{"formula": "Gd6UO12", "sg": "R-3", "xc": "MACE-MPA-0+D3(BJ) (machine-learned potential)", "volume [Å³/atom]": 14.6}
{"formula": "RuOsLi₂F₁₂", "sg": "C2", "xc": "SevenNet-0 (machine-learned potential)", "bulk modulus [GPa]": 24}
{"formula": "Ga₃Sr₃Si₂SbO₁₄", "sg": "P321", "xc": "GW (G₀W₀@r2SCAN)", "computed smallest direct gap [eV]": 6.264, "median energy of the optical transitions [eV]": 13.39}
{"formula": "zinc metasilicate ilmenite", "case": "+1% biaxial strain in the (10-10) plane", "xc": "DFT-PBEsol", "remark": "doubtful", "hole mass (harmonic mean over directions) [m_e]": 1.886}
{"formula": "tin monosulfide", "sg": "P6₃/mmc", "experiment": "SnS (Pnma): volume 24.19 Å³/atom (diffraction)", "xc": "SevenNet-0 (machine-learned potential)", "volume [Å³/atom]": 25.1}
{"formula": "ZrP12", "sg": "Fm-3m", "xc": "SevenNet-0 (machine-learned potential)", "formation energy [eV/atom]": 0.63}
{"formula": "TiVN2", "sg": "C2/m", "case": "-0.75% uniaxial strain along [001]", "xc": "WC", "density of states within about 0.2 eV of the Fermi level [states/eV per atom]": 0.368, "energy relative to the unstrained cell [meV/atom]": 0.696, "uniaxial stress, positive in tension [GPa]": -3.203}
{"formula": "GaCo₃", "sg": "Cmcm", "case": "spins ferromagnetic", "xc": "hybrid DFT (HSE06)", "remark": "doubtful: the cell isn't fully relaxed", "computed band gap [eV]": 0.00}